Calculated properties

PET-OMat-S (machine-learned potential) run on AlGaSnBi₂ in I-4m2, tetragonal finished: V/N = 26.7 Å³ per atom
PBEsol run on Ti₈Si₂C₃N in Cm, monoclinic, +4.5% shear, axes [001] and [010] finished: DOS within ~0.4 eV of EF = 0.470 states/eV per atom, ΔE vs. the undeformed cell = 11.73 meV atom⁻¹, shearing stress = 6.815 GPa
r²SCAN run on SrMnSn in P4/nmm, tetragonal, under 1 GPa finished: maximum spin magnetic moment on a single atom = 4.123 μ_B
r²SCAN run on LaFeO₃ in R-3c, rhombohedral, up-up-down-down spin configuration finished: maximum spin magnetic moment on a single atom = 3.856 μ_B; vs observed: LaFeO3 (orthorhombic perovskite, Pnma): ordered moment 3.9 μB (for Fe)
PBEsol run on Sr4Pt3P in Pmm2 (remark: without LO-TO splitting) finished: highest phonon wavenumber at q = 0 (without LO–TO splitting) = 327 cm⁻¹
PBEsol run on CoNi₅Al₂ in I4/mmm, tetragonal finished: magnetic moment = 0.32 Bohr magnetons per atom
PBEsol run on Zr₂IrCo in R-3m, rhombohedral, +0.75% shear, axes [110] and [001] finished: DOS within ~0.4 eV of EF = 0.754 states/eV per atom, maximum spin magnetic moment on a single atom = 1.127 μ_B, ΔE vs. the undeformed cell = 0.182 meV atom⁻¹, shearing stress = 0.433 GPa
LDA run on SrCuSeF in P4/nmm, tetragonal, -0.75% equibiaxial strain in (001) finished: hole effective mass mh* harmonically averaged over directions = 0.566 m_e
rev-vdW-DF2 run on TlInCl₆ in C2, monoclinic finished: V/N = 27.3 Å³ per atom
r2SCAN+D3(BJ) run on PtSSe in R-3m, rhombohedral, R-3m ordering, 38% unlike pairs finished: formation enthalpy = -0.45 eV/atom
r²SCAN run on SrCa2In2As4 in P-1, P-1 order finished: CBM effective mass = 0.33 m_e
PET-OMat-S (machine-learned potential) run on Hf₃Sn₂O₁₀ in R-3m, rhombohedral finished: lowest zone-centre optic mode frequency (negative when imaginary) = 65.90 cm⁻¹
PBEsol+D3(BJ) run on C₅H₁₀CdN₄O₄S₂ in P2₁2₁2₁, orthorhombic, under 4 GPa finished: V/N = 9.2 Å³ per atom
r²SCAN run on Ba2PbZr3O9 in C2, +2.4% biaxial strain in the (100) plane finished: CBM effective mass = 0.70 m_e
HSE06 run on Fe₄Pt₃Pd in Pmmm, orthorhombic finished: bulk modulus K = 187 GPa
PBEsol run on CuFeP₂ in P2₁/m, monoclinic finished: ρ_calc = 6.208 g/cm³, average nearest-neighbor distance ⟨dNN⟩ = 2.227 Å, unit-cell parameter a = 5.105 Å, b lattice parameter = 3.385 Å, lattice constant c = 5.617 Å, conventional unit-cell parameter β = 91.43 °
PBEsol run on Sn₃Te₄ in C2/m, monoclinic, under 4.5 GPa finished: V/N = 28.9 Å³ per atom
PET-OMat-S (machine-learned potential) run on Sc₂Fe₂Zn in Immm, orthorhombic finished: lowest zone-centre optic mode frequency (negative when imaginary) = 127.8 cm⁻¹
HSEsol run on TiCr₂TaC₂ in P6₃/mmc, hexagonal (remark: doubtful: the cells may be in different spin or electronic states, so their differences needn't come from the stated change) finished: V/N = 10.9 Å³ per atom
SCAN0 run on MgHg₅SeTe₅ in P3m1, trigonal finished: computed direct band gap = 0.757 eV
HSE06+D3(BJ) run on HfTi4S10 in P-3m1 finished: computed VBM–CBM gap = 0.88 eV
r2SCAN+rVV10 run on V₃MoC₄ in P4/mmm, tetragonal, cell parameters taken from V₃CrC₄ finished: DOS within ~0.2 eV of EF = 0.482 states/eV per atom
HSE06+D3 run on C₂₀H₁₇N₃O₃ in P1, triclinic, under 2 GPa finished: V/N = 8.7 Å³ per atom; vs observed: C20H17N3O3 (P1) at ambient pressure: volume 10.45 Å³/atom (293 K, diffraction)
PBEsol run on UOsGa5 in P4/mmm, +3% biaxial strain in the (100) plane finished: lattice constant c = 6.808 Å, ρ_calc = 10.02 g/cm³, average nearest-neighbor distance ⟨dNN⟩ = 2.668 Å, minimum first-shell distance around Ga = 2.524 Å, distance from gallium to the furthest atom in its first coordination sphere = 3.078 Å, ε⊥ (normal to the (100) plane) = -1.822 %; vs observed: unstrained UOsGa5 (HoGa5Co type, P4/mmm): a = 4.318, c = 6.813 Å